1. monoclinic Sn₂STe₂Se (space group P2/m, #10): PBE+D3(BJ) calculated band gap 0.00 eV
2. indium monotelluride, antimony replacing tellurium (Sb_Te) in a sheet, substitution level 1/18: PBEsol electron affinity 4.98 eV
3. SnGe3Si8 (space group P3m1), neutral Ge vacancy (site 2 of 3), 36-atom cell: rSCAN (remark: doubtful) net spin moment of the cell 0.250 μB, largest spin moment on one atom 0.026 μB
4. Hg2SeTe (space group R3m), neutral Hg vacancy (next to 3 Se and 1 Te), 28-atom cell, from the pure elements: PBEsol formation energy 1.58 eV
5. orthorhombic RbCsO₂ (space group Imm2, #44), (100) face, t_film = 8.4 Å: HSE06@PBE calculated band gap 2.40 eV
6. trigonal MoWSe₂Te₂ (space group P3m1, #156), titanium replacing tungsten (Ti_W), substitution level 1/4: rev-vdW-DF2 (remark: doubtful) net spin moment of the cell 0.372 μB, largest spin moment on one atom 0.100 μB
7. WMoTe4 (space group C2/m), sheet, 2 layers: HSE06@PBE ionization energy 4.77 eV
8. tetragonal AlHf₈Ge₃ (space group P422, #89): PBEsol formation energy -0.62 eV/atom
9. orthorhombic tin(II) selenide (space group Pnma, #62), 2D sheet, thickness 1 layer: LDA electron affinity 3.77 eV; vs experiment: SnSe (orthorhombic (GeS-type, Pnma)): electron affinity 4.03 eV ((100) face, photoemission plus optical absorption)
10. Zr3TiSe8 (space group Pmm2), sheet, 1 layer: LDA (remark: doubtful: it includes the strain energy of another functional's geometry) formation energy -1.14 eV/atom
11. rhombohedral Ge₄Se₃S (space group R3m, #160): rev-vdW-DF2 energy of mixing from GeSe and GeS in the R3m structure 4.003 meV/atom
12. triclinic AlGa₅P₃As₃ (space group P1, #1), neutral phosphorus-site vacancy (V_P) (site 2 of 3), supercell size: 36 atoms, reference: pure elements: RPBE (remark: doubtful: it includes the strain energy of another functional's geometry) formation energy 2.66 eV
13. hexagonal GaZnAu (space group P6̄2m, #189): PBEsol (remark: without LO-TO splitting) highest zone-center phonon frequency 195 cm-1
14. monoclinic AlGa₂InO₆ (space group Cm, #8), zinc replacing gallium (Zn_Ga) (4-fold site), substitution level 1/8: PBEsol lattice constant a 12.41 Å, lattice constant b 3.078 Å, lattice constant c 5.963 Å, mean distance from the doped site to its 4 nearest neighbours 1.974 Å, change in volume per atom 0.636 %
15. monoclinic GeSiO₄ (space group C2, #5): LDA calculated widest gap near the Fermi level 3.788 eV, calculated gap between filled and empty levels 3.788 eV
16. orthorhombic lead dibromide (space group Cmce, #64), 2D sheet, 3L: r2SCAN+rVV10 electron affinity 4.17 eV